Relaxed structures from a DFT study of Co on Ti's site in TiO2 (I41/amd)

They can include metastable forms and reference structures, such as a clean host or a free molecule. Learned potentials proposed many of the starting structures, and made any amorphous part.

A periodic cell (CoO96Ti47, charge -2, atomic moments summing to 3 μB), relaxed in r2SCAN:
144
Lattice="0 -7.5551 9.58 0 7.5551 9.58 -11.3326 -7.5551 0" pbc="T T T"
O -3.776 -2.832 0.792
Ti -11.328 -8.463 1.174
Ti -7.588 -4.72 1.215
O -5.647 -4.72 1.618
O -1.892 -0.948 1.605
O -11.331 -8.487 3.188
O -7.53 -4.721 3.212
O -3.763 -4.721 3.196
O -3.777 -0.942 3.187
Ti -9.447 -8.496 3.591
Ti -9.482 -4.72 3.551
Ti -5.675 -4.721 3.587
Ti -5.663 -0.943 3.595
Ti -1.88 -0.941 3.592
O -9.429 -6.612 3.997
O -5.653 -6.613 4.003
O -5.653 -2.83 4.004
O -1.884 -2.83 3.999
O -1.911 0.942 4.001
O -9.441 -8.495 5.58
O -9.428 -4.722 5.593
O -5.665 -4.721 5.591
O -1.888 -4.722 5.587
O -5.668 -0.944 5.587
O -1.895 -0.942 5.58
O -1.911 2.833 5.598
Ti -9.46 -10.381 5.989
Ti -9.449 -6.596 5.98
Ti -5.664 -6.608 5.99
Ti -9.449 -2.849 5.98
Ti -5.664 -2.835 5.99
Ti -1.879 -2.827 5.992
Ti -1.891 0.957 5.983
O -7.554 -6.614 6.394
O -3.78 -6.611 6.393
O -7.554 -2.829 6.394
O -3.779 -2.832 6.393
O -0.003 -2.817 6.379
O -3.786 0.94 6.396
O -0.003 0.948 6.381
O -0.003 4.717 6.382
O -9.443 -10.374 7.973
O -9.443 -6.603 7.972
O -5.668 -6.609 7.976
O -1.898 -6.64 7.973
O -9.444 -2.839 7.971
O -5.669 -2.831 7.976
O -1.897 -2.806 7.974
O -5.671 0.947 7.978
O -1.896 0.951 7.973
O -1.896 4.718 7.974
Ti -7.565 -10.391 8.385
Ti -7.563 -6.609 8.38
Ti -3.777 -6.606 8.383
Ti -0.005 -6.571 8.413
Ti -0.003 -2.875 8.416
Ti -7.563 -2.832 8.38
Ti -3.777 -2.834 8.383
Ti -3.78 0.947 8.382
Ti -0.004 0.936 8.392
Ti -7.566 0.951 8.386
Ti -0.004 4.73 8.392
O -0.039 -4.724 8.656
O -7.557 -8.495 8.787
O -3.784 -8.502 8.789
O -7.555 -4.721 8.787
O -3.77 -4.721 8.782
O -7.557 -0.946 8.788
O -3.783 -0.939 8.788
O -0.006 -0.927 8.767
O -3.784 2.834 8.791
O -0.005 2.833 8.777
O -0.003 6.592 8.769
O -11.297 -14.21 10.344
O -11.283 -10.345 10.343
O -7.534 -10.379 10.367
O -11.328 -6.602 10.359
O -7.551 -6.608 10.369
O -3.794 -6.615 10.366
O -11.328 -2.843 10.359
O -7.553 -2.834 10.369
O -3.8 -2.826 10.365
O -7.538 0.938 10.368
O -3.776 0.945 10.372
Ti -11.325 -8.54 10.752
Ti -7.553 -8.499 10.778
Ti -3.772 -8.499 10.778
Ti -11.331 -4.723 10.763
Ti -7.548 -4.722 10.785
Ti -3.75 -4.721 10.789
Co -0.011 -4.724 10.798
Ti -7.554 -0.944 10.778
Ti -3.772 -0.945 10.778
Ti -3.782 2.833 10.788
O -9.381 -12.263 11.209
O -9.432 -8.481 11.188
O -5.663 -8.498 11.19
O -9.444 -4.722 11.186
O -5.684 -4.72 11.196
O -1.953 -4.705 11.211
O -9.434 -0.96 11.188
O -5.665 -0.945 11.189
O -1.891 -0.946 11.183
O -1.886 2.833 11.187
O -11.33 -8.51 12.767
O -7.55 -8.502 12.769
O -11.331 -4.722 12.769
O -7.567 -4.722 12.774
O -3.805 -4.721 12.788
O -7.55 -0.941 12.768
O -3.776 -0.945 12.767
O -0.008 -4.73 12.873
Ti -1.861 -4.722 13.144
Ti -9.447 -8.501 13.171
Ti -9.446 -4.722 13.175
Ti -5.658 -4.721 13.168
Ti -5.663 -0.943 13.174
Ti -1.879 -0.947 13.17
Ti -1.884 2.834 13.175
O -9.431 -10.386 13.578
O -9.446 -6.612 13.579
O -5.677 -6.613 13.585
O -9.446 -2.831 13.579
O -5.677 -2.83 13.585
O -1.907 -2.83 13.582
O -1.884 0.942 13.579
O -9.441 -8.503 15.16
O -9.449 -4.722 15.165
O -5.673 -4.721 15.171
O -5.668 -0.944 15.166
O -1.895 -0.947 15.159
Ti -9.459 -6.618 15.57
Ti -5.676 -6.609 15.572
Ti -5.676 -2.835 15.571
Ti -1.89 -2.846 15.563
Ti -1.879 0.937 15.57
O -7.559 -6.612 15.975
O -7.56 -2.831 15.974
O -3.785 -2.828 15.976
O -0.003 0.928 15.958
O -9.443 -6.623 17.553
O -5.671 -2.833 17.558
Ti -3.779 -2.832 17.962
O -7.566 -4.721 18.366

A periodic cell (CoO96Ti47, atomic moments summing to 1 μB), relaxed in r2SCAN with forces of up to 0.12 eV/Å left:
144
Lattice="0 -7.5551 9.58 0 7.5551 9.58 -11.3326 -7.5551 0" pbc="T T T"
O -3.785 -2.834 0.788
Ti -7.595 -4.721 1.169
Ti 0.001 -0.91 1.231
O -5.686 -4.718 1.592
O -1.895 -0.956 1.616
O -7.595 -4.723 3.144
O -11.331 -8.514 3.198
O -3.794 -4.723 3.185
O -3.78 -0.956 3.189
Ti -9.476 -4.723 3.548
Ti -9.438 -8.502 3.599
Ti -5.691 -4.72 3.57
Ti -1.894 -0.944 3.6
O -9.451 -6.61 3.989
O -5.681 -6.606 3.992
O -5.683 -2.836 3.991
O -1.889 -2.836 4.009
O -1.876 0.944 3.992
O -9.488 -4.721 5.548
O -1.857 2.835 5.55
O -9.454 -8.5 5.588
O -5.679 -4.721 5.569
O -1.893 -4.721 5.586
O -5.671 -0.943 5.577
O -1.888 -0.945 5.589
Ti -9.454 -10.391 5.999
Ti -9.454 -6.606 5.979
Ti -5.671 -6.607 5.982
Ti -9.455 -2.837 5.979
Ti -5.673 -2.836 5.981
Ti -1.887 -2.836 5.997
Ti -1.883 0.949 5.979
O -7.564 -6.596 6.388
O -3.778 -6.61 6.395
O -7.565 -2.841 6.388
O -3.78 -2.827 6.396
O -0.005 -2.845 6.427
O -0.003 0.942 6.401
O -3.774 0.959 6.389
O -0.004 4.731 6.401
O -9.454 -10.417 7.994
O -9.45 -6.608 7.974
O -5.671 -6.615 7.971
O -1.885 -6.586 7.994
O -1.886 -2.86 7.994
O -9.451 -2.839 7.975
O -5.673 -2.831 7.97
O -5.665 0.939 7.97
O -1.887 0.947 7.976
O -1.888 4.717 7.975
Ti -7.557 -10.382 8.382
Ti -7.562 -6.607 8.379
Ti -3.784 -6.614 8.382
Ti -0.001 -6.641 8.424
Ti -7.564 -2.834 8.379
Ti -3.787 -2.826 8.381
Ti -0.007 -2.798 8.429
Ti -7.553 0.941 8.382
Ti -3.776 0.948 8.38
Ti -0.004 0.954 8.397
Ti -0.003 4.716 8.398
O -7.562 -8.495 8.783
O -3.768 -8.502 8.784
O -7.553 -4.721 8.788
O -3.789 -4.72 8.779
O 0.001 -0.955 8.807
O -11.331 -0.93 8.808
O -7.563 -0.947 8.784
O -3.767 -0.941 8.784
O -3.778 2.834 8.789
O 0.001 2.834 8.793
O -0.002 -4.723 8.946
O -7.558 -10.381 10.365
O -7.554 -6.607 10.367
O -3.782 -6.615 10.366
O -0.001 -6.603 10.422
O -7.553 -2.835 10.368
O -3.781 -2.826 10.364
O -0.004 -2.837 10.417
O -7.558 0.939 10.365
O -3.786 0.947 10.368
O -0.003 0.944 10.372
O -0.003 4.724 10.371
Ti -3.741 -4.722 10.75
Co -0.002 -4.721 10.736
Ti -11.331 -8.526 10.812
Ti -7.554 -8.495 10.777
Ti -3.775 -8.503 10.777
Ti -7.541 -4.722 10.78
Ti -7.555 -0.948 10.777
Ti -3.775 -0.941 10.777
Ti -3.79 2.833 10.781
Ti 0.001 2.836 10.787
O -9.496 -12.274 11.119
O -1.836 -4.719 11.122
O -9.437 -8.481 11.196
O -5.666 -8.496 11.182
O -9.437 -4.718 11.192
O -5.646 -4.72 11.172
O -9.437 -0.959 11.197
O -5.666 -0.942 11.183
O -1.895 -0.925 11.197
O -1.895 2.836 11.192
O -3.737 -4.721 12.724
O 0.001 -4.722 12.66
O -7.551 -8.492 12.768
O -11.331 -4.723 12.772
O -7.537 -4.724 12.764
O -7.55 -0.953 12.769
O -3.78 -0.939 12.769
O 0.001 -0.932 12.778
Ti -1.857 -4.718 13.129
Ti -9.438 -8.498 13.18
Ti -5.665 -8.498 13.17
Ti -9.435 -4.721 13.172
Ti -5.643 -4.72 13.153
Ti -5.666 -0.943 13.17
Ti -1.894 -0.94 13.18
Ti -1.897 2.835 13.172
O -9.451 -10.385 13.573
O -9.436 -6.606 13.589
O -5.643 -6.606 13.572
O -9.437 -2.836 13.589
O -5.646 -2.836 13.573
O -1.876 -2.832 13.57
O -1.89 0.949 13.589
O -5.666 -4.721 15.15
O -9.454 -8.496 15.169
O -9.45 -4.721 15.166
O -5.671 -0.943 15.158
O -1.889 -0.941 15.168
Ti -9.449 -6.606 15.576
Ti -5.665 -6.608 15.562
Ti -5.667 -2.835 15.563
Ti -1.883 -2.837 15.56
Ti -1.886 0.949 15.578
O -7.559 -6.612 15.976
O -7.562 -2.826 15.975
O -3.775 -2.841 15.969
O -0.001 0.965 16.01
O -9.451 -6.585 17.573
O -5.667 -2.832 17.551
Ti -3.778 -2.834 17.959
O -7.541 -4.722 18.358

A periodic cell (CoO96Ti47, charge +2, atomic moments summing to 2.7 μB), relaxed in r2SCAN:
144
Lattice="0 -7.5551 9.58 0 7.5551 9.58 -11.3326 -7.5551 0" pbc="T T T"
O -3.764 -2.83 0.789
Ti -7.542 -4.724 1.142
Ti -11.329 -8.542 1.26
O -5.669 -4.719 1.59
O -1.883 -0.901 1.607
O -11.331 -8.553 3.204
O -7.574 -4.724 3.152
O -3.785 -4.723 3.182
O -3.772 -0.944 3.184
Ti -9.43 -8.5 3.603
Ti -9.393 -4.726 3.553
Ti -5.654 -4.721 3.583
Ti -5.664 -0.944 3.59
Ti -1.898 -0.935 3.603
O -9.494 -6.603 3.984
O -5.673 -6.608 3.992
O -5.673 -2.835 3.992
O -1.898 -2.835 4.007
O -1.829 0.953 3.985
O -9.441 -8.494 5.583
O -9.477 -4.722 5.553
O -5.662 -4.721 5.571
O -1.878 -4.722 5.585
O -5.668 -0.944 5.574
O -1.896 -0.936 5.584
O -1.865 2.834 5.554
Ti -9.431 -10.398 5.983
Ti -9.449 -6.608 5.985
Ti -5.675 -6.61 5.982
Ti -9.447 -2.851 5.983
Ti -5.673 -2.833 5.981
Ti -1.901 -2.829 5.979
Ti -5.658 0.944 5.981
Ti -1.883 0.959 5.985
O -7.566 -6.592 6.387
O -3.775 -6.617 6.393
O -7.565 -2.849 6.386
O -3.774 -2.824 6.394
O -0.001 -2.812 6.42
O -0.002 0.94 6.416
O -3.769 0.963 6.388
O 0 4.73 6.415
O -9.452 -10.451 7.998
O -9.453 -6.618 7.98
O -5.674 -6.623 7.969
O -1.881 -6.554 7.998
O -1.879 -2.893 8.002
O -9.453 -2.834 7.979
O -5.673 -2.824 7.969
O -5.66 0.931 7.969
O -1.88 0.941 7.98
O -1.88 4.724 7.979
Ti -7.543 -10.376 8.378
Ti -7.56 -6.609 8.38
Ti -3.793 -6.621 8.377
Ti -7.561 -2.834 8.38
Ti -3.794 -2.823 8.377
Ti -0.005 -2.776 8.364
Ti -7.54 0.934 8.377
Ti -3.776 0.946 8.381
Ti -0.002 0.954 8.386
Ti -0.002 4.712 8.385
O -11.331 -8.532 8.846
O -7.57 -8.499 8.778
O -3.758 -8.5 8.779
O -11.331 -4.723 8.809
O -7.555 -4.722 8.786
O -3.804 -4.722 8.773
O -11.331 -0.913 8.845
O -7.571 -0.945 8.779
O -3.757 -0.944 8.779
O -3.774 2.833 8.787
O 0 -4.722 8.934
O -7.542 -10.384 10.359
O -7.568 -6.614 10.368
O -3.795 -6.615 10.358
O -7.569 -2.832 10.369
O -3.797 -2.829 10.359
O -7.538 0.94 10.359
O -3.765 0.942 10.37
O -0.001 0.934 10.397
O 0 4.73 10.396
O -11.329 -10.486 10.46
O 0 -6.512 10.46
Ti -3.786 -4.723 10.722
Ti -11.33 -8.462 10.841
Ti -7.547 -8.503 10.773
Ti -3.779 -8.499 10.772
Ti -11.33 -4.724 10.803
Ti -7.553 -4.724 10.769
Co 0.001 -4.722 10.765
Ti -7.546 -0.945 10.772
Ti -3.779 -0.947 10.772
Ti -3.773 2.833 10.769
O -9.465 -12.278 11.14
O -1.864 -4.718 11.139
O -9.444 -8.537 11.188
O -5.664 -8.499 11.179
O -9.444 -4.723 11.191
O -5.66 -4.722 11.17
O -1.883 -0.985 11.187
O -9.445 -0.903 11.187
O -5.664 -0.943 11.179
O -1.885 2.836 11.191
O -11.331 -12.277 12.576
O -3.754 -4.722 12.732
O -11.329 -8.452 12.784
O -7.554 -8.501 12.764
O -11.33 -4.723 12.777
O -7.543 -4.724 12.762
O -7.555 -0.945 12.765
O -3.772 -0.947 12.765
Ti -1.937 -4.715 13.135
Ti -9.431 -8.506 13.182
Ti -9.435 -4.723 13.175
Ti -5.674 -4.721 13.163
Ti -5.664 -0.944 13.17
Ti -1.899 -0.941 13.184
Ti -1.893 2.836 13.175
O -9.491 -10.397 13.565
O -9.427 -6.609 13.586
O -5.65 -6.608 13.572
O -9.427 -2.838 13.584
O -5.652 -2.836 13.572
O -1.83 -2.841 13.564
O -1.896 0.948 13.584
O -9.442 -8.506 15.164
O -9.46 -4.721 15.165
O -5.675 -4.721 15.151
O -5.669 -0.944 15.155
O -1.895 -0.949 15.164
Ti -9.431 -6.617 15.558
Ti -5.658 -2.833 15.561
Ti -1.882 -2.837 15.566
Ti -1.901 0.952 15.563
O -7.559 -6.617 15.974
O -7.56 -2.823 15.974
O -3.769 -2.847 15.968
O 0 0.929 15.999
O -5.66 -2.824 17.549
O -9.453 -6.554 17.582
Ti -11.329 -6.667 17.944
Ti -3.776 -2.834 17.96
O -7.522 -4.722 18.354

A periodic cell (CoO96Ti47, charge +4, atomic moments summing to 2.8 μB), relaxed in r2SCAN with forces of up to 0.11 eV/Å left:
144
Lattice="0 -7.5551 9.58 0 7.5551 9.58 -11.3326 -7.5551 0" pbc="T T T"
O -3.7 -2.819 0.792
Ti -7.352 -4.752 1.106
O -5.626 -4.687 1.562
O -1.842 -0.784 1.594
O -7.692 -4.727 3.024
O -11.325 -8.596 3.22
O -3.802 -4.72 3.186
O -3.765 -0.937 3.167
Ti -9.42 -8.518 3.609
Ti -5.646 -4.718 3.607
Ti -1.893 -0.907 3.589
Ti -9.433 -4.738 3.695
O -9.558 -6.614 3.99
O -5.727 -6.598 3.978
O -5.72 -2.842 3.975
O -1.916 -2.82 3.995
O -1.784 0.981 3.978
O -9.43 -8.506 5.594
O -9.431 -4.724 5.56
O -5.68 -4.719 5.55
O -1.869 -4.708 5.589
O -5.656 -0.951 5.556
O -1.911 -0.918 5.571
O -1.895 2.853 5.564
Ti -9.443 -10.414 5.991
Ti -9.445 -6.66 6.007
Ti -5.697 -6.617 5.977
Ti -9.445 -2.79 6.001
Ti -5.687 -2.821 5.976
Ti -1.924 -2.81 5.966
Ti -5.64 0.935 5.962
Ti -1.891 0.956 5.987
O -7.571 -6.604 6.386
O -3.79 -6.597 6.385
O -7.574 -2.847 6.387
O -3.79 -2.83 6.383
O -0.014 -2.787 6.398
O -3.771 0.971 6.376
O -0.003 0.964 6.404
O -0.008 4.722 6.415
O -9.479 -10.511 7.99
O -9.458 -6.634 7.976
O -5.687 -6.625 7.962
O -1.896 -6.55 7.992
O -1.901 -2.866 7.978
O -9.468 -2.784 7.982
O -5.684 -2.82 7.963
O -5.656 0.915 7.954
O -1.887 0.947 7.969
O -1.882 4.779 7.981
Ti -0.027 -2.751 8.331
Ti -7.577 -10.401 8.374
Ti -7.561 -6.627 8.393
Ti -3.808 -6.612 8.377
Ti -7.562 -2.842 8.382
Ti -3.8 -2.818 8.372
Ti -7.534 0.914 8.359
Ti -3.783 0.946 8.379
Ti -0.012 0.97 8.355
Ti -0.017 4.713 8.362
O -7.577 -8.528 8.788
O -3.775 -8.486 8.778
O -7.582 -4.734 8.782
O -3.834 -4.715 8.772
O -0.011 -0.958 8.809
O -7.577 -0.95 8.779
O -3.773 -0.942 8.78
O -3.771 2.842 8.786
O -0.002 2.854 8.793
O -0.003 6.738 8.938
O -0.201 -4.736 8.96
O -11.276 -10.408 10.397
O -7.704 -10.443 10.373
O -7.56 -6.63 10.369
O -3.812 -6.601 10.363
O -7.571 -2.843 10.363
O -3.755 -2.833 10.363
O -7.542 0.93 10.358
O -3.769 0.949 10.364
O -0.01 0.942 10.37
O -0.03 4.691 10.403
O -10.766 -13.845 10.679
Ti -3.881 -4.712 10.716
Ti -3.692 2.841 10.747
Ti -7.56 -8.529 10.768
Ti -3.765 -8.485 10.769
Ti -11.317 -4.776 10.817
Ti -7.581 -4.738 10.756
Co -0.172 -4.56 10.771
Ti -7.543 -0.965 10.772
Ti -3.783 -0.939 10.768
Ti -0.008 -0.887 10.833
O -9.773 -12.865 10.86
Ti -11.311 -1.131 10.865
O -1.877 -4.785 11.147
O -5.668 -8.555 11.157
O -9.457 -8.496 11.184
O -9.452 -4.732 11.187
O -5.685 -4.71 11.169
O -9.442 -0.951 11.193
O -5.666 -0.965 11.175
O -1.887 -0.97 11.184
O -1.875 2.815 11.203
O -11.321 -12.083 12.579
O -3.764 -4.708 12.732
O -7.558 -8.502 12.757
O -7.553 -4.728 12.759
O -7.558 -0.934 12.766
O -3.78 -0.922 12.764
O -0.006 -0.892 12.773
O 0 2.834 12.776
Ti -5.669 -8.501 13.147
Ti -9.435 -8.494 13.16
Ti -9.44 -4.723 13.181
Ti -5.702 -4.715 13.189
Ti -1.973 -4.694 13.202
Ti -5.666 -0.946 13.171
Ti -1.909 -0.924 13.174
Ti -1.896 2.853 13.198
O -9.504 -10.39 13.56
O -9.43 -6.609 13.586
O -5.648 -6.61 13.559
O -9.421 -2.844 13.592
O -5.662 -2.832 13.579
O -1.855 -2.819 13.565
O -1.905 0.959 13.59
O -9.445 -8.501 15.163
O -9.47 -4.729 15.166
O -5.691 -4.722 15.152
O -5.664 -0.939 15.153
O -1.909 -0.935 15.164
Ti -9.396 -6.606 15.551
Ti -5.672 -2.828 15.571
Ti -1.908 -2.801 15.578
Ti -1.943 0.96 15.556
O -7.551 -6.643 15.958
O -7.57 -2.825 15.981
O -3.782 -2.847 15.975
O -0.003 0.9 15.988
O -9.445 -6.5 17.563
O -5.673 -2.813 17.563
Ti -11.326 -6.628 17.847
Ti -3.799 -2.817 17.965
O -7.456 -4.742 18.329

A periodic cell (CoO48Ti23, charge +5), relaxed in HSE06:
72
Lattice="0 0 9.58 -7.5551 7.5551 0 -9.4438 -1.8888 4.79" pbc="T T T"
Ti -3.969 2.845 1.142
Ti -7.534 6.362 1.261
O -5.72 2.83 1.594
O -9.4 6.716 1.619
O -3.735 2.85 3.099
O -7.576 2.742 3.188
O -7.544 6.5 3.206
O -11.298 6.59 3.163
Ti -9.501 2.895 3.542
Ti -5.621 -0.959 3.577
Ti -5.721 2.815 3.618
Ti -9.427 6.659 3.564
O -5.564 0.934 3.976
O -1.79 0.963 3.992
O -13.216 4.722 4.009
O -5.645 4.684 4.024
O -9.463 4.675 4.084
O -9.604 0.941 4.16
O -5.668 -0.947 5.569
O -13.202 2.817 5.567
O -5.769 2.788 5.566
O -9.446 6.663 5.586
O -9.372 2.755 5.654
Ti -5.423 0.915 5.92
O -8.837 -0.567 5.958
O -7.918 0.36 6.026
Ti -1.813 1.011 5.968
Co -9.644 1.148 5.997
Ti -13.211 4.708 5.99
Ti -5.684 4.672 5.994
Ti -9.459 4.913 6.045
O -11.254 0.868 6.324
O -3.719 0.962 6.377
O -15.112 4.729 6.402
O -11.318 4.69 6.408
O -7.579 4.696 6.421
O -5.872 0.946 7.763
O -9.443 1.11 7.825
O -1.899 1.006 7.972
O -13.222 4.716 7.961
O -5.705 4.779 7.974
O -9.437 4.858 7.995
Ti -11.403 0.998 8.437
Ti -3.713 0.971 8.412
Ti -15.096 4.676 8.396
Ti -7.576 4.655 8.353
Ti -11.354 4.769 8.38
Ti -7.575 0.892 8.481
O -7.62 -0.967 8.797
O -7.618 2.84 8.79
O -3.914 2.825 8.765
O -11.318 2.858 8.799
O -11.395 6.645 8.79
O -7.558 6.822 9.002
O -7.564 0.923 10.332
O -11.336 0.963 10.336
O -3.747 0.969 10.341
O -15.113 4.7 10.374
O -11.306 4.745 10.372
O -7.577 4.661 10.383
Ti -7.459 -1.044 10.777
Ti -7.624 2.755 10.799
Ti -11.399 2.899 10.773
Ti -11.289 6.625 10.765
O -9.423 -0.939 11.223
O -5.643 -0.943 11.178
O -13.243 2.809 11.187
O -9.467 2.828 11.22
O -7.534 -0.885 12.753
O -11.359 2.816 12.764
Ti -9.393 -0.918 13.075
Ti -13.265 2.861 13.172

A periodic cell (CoO48Ti23, charge +5, net moment 4 μB), relaxed in HSE06 with forces of up to 0.32 eV/Å left:
72
Lattice="0 0 9.58 -7.5551 7.5551 0 -9.4438 -1.8888 4.79" pbc="T T T"
Ti -3.927 2.865 1.153
Ti -7.516 6.321 1.281
O -5.717 2.864 1.634
O -9.381 6.734 1.597
O -7.62 2.702 3.208
O -3.807 2.844 3.176
O -7.54 6.516 3.194
O -11.291 6.628 3.155
Ti -5.609 -0.971 3.579
Ti -5.758 2.807 3.624
Ti -9.543 3.013 3.58
Ti -9.42 6.709 3.559
O -5.572 0.93 3.987
O -1.754 1.01 3.973
O -13.24 4.727 4
O -9.456 4.75 4.002
O -5.684 4.68 4.032
O -9.691 0.855 4.172
O -9.469 6.661 5.548
O -5.632 -0.95 5.556
O -13.213 2.831 5.563
O -9.439 2.838 5.559
O -5.781 2.768 5.587
O -7.951 0.353 5.901
Ti -5.38 0.901 5.901
Ti -1.816 1.02 5.902
Co -9.667 1.167 5.991
Ti -13.213 4.711 5.988
Ti -5.681 4.659 5.998
Ti -9.475 4.868 6.034
O -8.845 -0.54 6.075
O -11.335 0.945 6.421
O -3.684 0.962 6.38
O -15.106 4.681 6.415
O -11.329 4.72 6.411
O -7.58 4.726 6.423
O -5.784 0.927 7.797
O -9.36 1.191 7.811
O -1.86 1.062 7.985
O -13.227 4.739 7.971
O -5.71 4.732 7.983
O -9.443 4.833 7.972
Ti -7.584 4.627 8.337
Ti -11.513 1.049 8.404
Ti -3.699 0.975 8.427
Ti -15.087 4.659 8.392
Ti -11.357 4.777 8.382
Ti -7.423 0.906 8.583
O -7.635 -0.95 8.805
O -7.672 2.799 8.774
O -3.888 2.832 8.793
O -11.322 2.867 8.787
O -11.344 6.654 8.786
O -7.538 6.736 8.971
O -11.336 0.978 10.341
O -3.792 0.969 10.342
O -7.453 0.918 10.397
O -7.589 4.626 10.381
O -15.071 4.682 10.374
O -11.296 4.747 10.361
Ti -7.433 -1.075 10.78
Ti -11.383 2.887 10.779
Ti -11.272 6.626 10.766
Ti -7.637 2.758 10.865
O -9.422 -1.052 11.156
O -5.63 -0.99 11.182
O -13.249 2.8 11.196
O -9.478 2.825 11.212
O -7.556 -0.862 12.748
O -11.362 2.825 12.766
Ti -9.417 -1.075 12.974
Ti -13.274 2.86 13.17

A periodic cell (CoO48Ti23, charge +4, net moment 3 μB), relaxed in HSE06 with forces of up to 0.19 eV/Å left:
72
Lattice="0 0 9.58 -7.5551 7.5551 0 -9.4438 -1.8888 4.79" pbc="T T T"
Ti -3.881 2.852 1.155
Ti -7.514 6.351 1.293
O -5.721 2.837 1.629
O -9.386 6.74 1.597
O -11.295 6.623 3.149
O -7.615 2.7 3.197
O -3.823 2.85 3.183
O -7.542 6.511 3.202
Ti -5.617 -0.971 3.581
Ti -5.771 2.805 3.616
Ti -9.522 3.017 3.592
Ti -9.423 6.715 3.567
O -5.567 0.93 3.982
O -1.765 1.004 3.988
O -13.227 4.723 3.999
O -5.686 4.682 4.036
O -9.461 4.764 4.004
O -9.654 0.937 4.159
O -5.634 -0.953 5.558
O -13.227 2.83 5.563
O -5.794 2.773 5.589
O -9.431 2.875 5.571
O -9.451 6.663 5.557
O -8.916 -0.566 5.939
Ti -5.407 0.902 5.892
O -7.943 0.404 6.035
Ti -1.799 1.012 5.951
Co -9.632 1.144 5.991
Ti -13.208 4.708 5.988
Ti -5.676 4.664 5.996
Ti -9.461 4.839 6.031
O -11.381 0.926 6.411
O -3.7 0.964 6.384
O -15.103 4.688 6.417
O -11.33 4.723 6.412
O -7.566 4.747 6.428
O -5.788 0.928 7.797
O -9.433 1.171 7.794
O -1.861 1.049 8.004
O -13.223 4.728 7.972
O -5.699 4.726 7.985
O -9.44 4.809 7.975
Ti -7.574 4.64 8.345
Ti -11.518 1.02 8.374
Ti -3.699 0.965 8.423
Ti -15.087 4.666 8.392
Ti -11.349 4.759 8.384
Ti -7.47 0.88 8.468
O -7.64 -0.962 8.791
O -7.649 2.806 8.763
O -3.863 2.83 8.791
O -11.322 2.854 8.791
O -11.338 6.643 8.78
O -7.542 6.728 8.965
O -7.512 0.91 10.325
O -3.805 0.954 10.338
O -11.32 0.965 10.351
O -7.575 4.645 10.385
O -15.076 4.697 10.372
O -11.306 4.742 10.36
Ti -7.456 -1.047 10.777
Ti -7.61 2.742 10.816
Ti -11.36 2.864 10.776
Ti -11.277 6.621 10.768
O -9.412 -1.007 11.23
O -5.644 -0.973 11.182
O -13.241 2.802 11.195
O -9.465 2.838 11.209
O -7.539 -0.861 12.762
O -11.355 2.814 12.767
Ti -9.384 -1.035 13.086
Ti -13.261 2.85 13.17

A periodic cell (CoO48Ti23, charge +3), relaxed in HSE06 with forces of up to 0.13 eV/Å left:
72
Lattice="0 0 9.58 -7.5551 7.5551 0 -9.4438 -1.8888 4.79" pbc="T T T"
Ti -3.931 2.845 1.152
Ti -7.543 6.361 1.265
O -5.71 2.832 1.596
O -9.407 6.701 1.627
O -3.752 2.829 3.102
O -7.58 2.732 3.172
O -7.553 6.518 3.214
O -11.314 6.567 3.156
Ti -5.638 -0.966 3.58
Ti -9.505 2.819 3.627
Ti -5.7 2.802 3.607
Ti -9.439 6.624 3.589
O -5.574 0.932 3.968
O -1.835 0.936 3.998
O -13.24 4.719 4.004
O -5.647 4.688 4.024
O -9.662 0.906 4.148
O -9.45 4.667 4.067
O -5.659 -0.956 5.549
O -13.215 2.822 5.561
O -9.381 2.773 5.583
O -5.769 2.789 5.563
O -9.455 6.615 5.582
O -8.605 -0.355 5.924
Ti -5.488 0.907 5.931
Ti -1.848 0.959 5.951
Ti -13.221 4.711 5.986
Ti -5.685 4.683 5.988
Ti -9.462 4.799 6.013
Co -9.634 1.085 6.056
O -7.753 0.666 6.198
O -11.28 0.941 6.307
O -3.755 0.952 6.359
O -15.118 4.704 6.416
O -11.327 4.697 6.411
O -7.573 4.713 6.424
O -5.812 0.948 7.811
O -1.931 0.956 7.936
O -9.476 1.062 7.887
O -13.225 4.724 7.957
O -9.44 4.81 7.992
O -5.706 4.784 7.977
Ti -7.592 0.892 8.433
Ti -11.383 0.998 8.441
Ti -3.731 0.962 8.389
Ti -7.569 4.608 8.351
Ti -15.098 4.682 8.38
Ti -11.345 4.753 8.378
O -7.594 -0.967 8.789
O -7.584 2.832 8.763
O -3.884 2.83 8.761
O -11.361 2.855 8.798
O -11.388 6.632 8.795
O -7.56 6.92 9.075
O -11.351 0.949 10.333
O -7.577 0.925 10.312
O -3.744 0.967 10.337
O -15.115 4.702 10.372
O -11.294 4.738 10.372
O -7.602 4.654 10.364
Ti -7.468 -1.028 10.763
Ti -7.641 2.744 10.822
Ti -11.377 2.889 10.785
Ti -11.292 6.629 10.767
O -9.44 -0.922 11.207
O -5.644 -0.94 11.16
O -13.251 2.802 11.186
O -9.473 2.78 11.208
O -7.534 -0.875 12.719
O -11.363 2.853 12.748
Ti -9.407 -0.845 13.07
Ti -13.253 2.847 13.167
